First-principles data

Task: estimate the r²SCAN+rVV10 with independent particles and HSE06's gap, at long wavelengths result for MgIn₂Te₄ (I-4).
Answer: long-wavelength birefringence in the independent-particle approximation 0.021 and static refractive index in the independent-particle approximation 2.76

Q: What does DFT (r2SCAN) give for the (100) surface of Zr2Pd3P3 (Pnma)?
A: The γ_surf is 1.18 J m⁻².

Q: What does a thermal average over PBEsol's bands (fitted to HSE06's) give for NdCdAsO (P4/nmm)?
A: The n-type conductivity effective mass from HSE06 bands is 0.260 m_e.

Task: estimate the DFT (r2SCAN) result for MgS (F-43m).
Answer: a-axis lattice thermal conductivity at 300 K (r2SCAN, phonon BTE) 43.36 W m-1 K-1, b-axis κl at T = 300 K obtained by solving the BTE with the r²SCAN functional 43.36 W m-1 K-1, c-axis lattice thermal conductivity at 300 K from the Boltzmann transport equation with r2SCAN 43.36 W m-1 K-1, cutoff MFP giving half of the total lattice thermal conductivity at 300 K by the BTE with the r2SCAN meta-GGA 66.2 nm, κL (avg., isotopically pure, 300 K, r2SCAN-BTE) 46.05 W m-1 K-1 and τ_4ph⁻¹/τ_tot⁻¹ for heat-carrying modes (r2SCAN-BTE, T = 300 K) 12.0 %

Q: What does DFT (r2SCAN) give for the MgGaAl (116) surface (I4₁/amd)?
A: The γ_surf is 0.63 J m⁻².

Q: What does DFT (r2SCAN) give for ScGa(BO3)2 (R-3)?
A: The ρ is 4.16 g/cc, the energy above the convex hull of competing phases is 0 meV/atom and the cohesive energy (E_coh) is 6.44 eV per atom.

Task: estimate the DFT (r2SCAN) result for BaAlGe (P-6m2).
Answer: transport spin polarisation Pt (negative for minority spin) 0.00 %, smallest principal plasma frequency 2.47 eV, ħω_p (largest principal component) 3.85 eV, ρ0λ 22.5 10⁻¹⁶ Ω m², ρ × λ (best axis) 18.2 10⁻¹⁶ Ω m² and worst-axis ρλ product 42.2 10⁻¹⁶ Ω m²

As measured, MgTe (wurtzite, P63mc) has a formation enthalpy of -209.3 kJ/mol (298 K).
Q: What does DFT (r2SCAN) give for MgTe (Fm-3m)?
A: The E_f is -0.99 eV per atom.

Experimentally, BP (F-43m) has a shear modulus of 157 GPa (polycrystal, derived from nanoindentation modulus and X-ray bulk modulus) and a Young's modulus of 324 GPa.
Q: What does DFT (r2SCAN) give for wurtzite BP (P63mc)?
A: The G is 174 GPa and the elastic modulus (E) is 389 GPa.

Q: What does DFT (r2SCAN) give for Sc₂SiSe (R-3m)?
A: The compression modulus is 79 GPa.

Task: estimate the Slack's formula on r²SCAN's elastic constants result for La5AlSi2O13 (Pm).
Answer: lattice thermal conductivity estimated with the Slack equation at 300 K 2.4 W m-1 K-1

Q: What does DFT (r2SCAN) give for the (321) surface of A15 V3Pt (Pm-3n)?
A: The γ_surf is 2.79 J m⁻².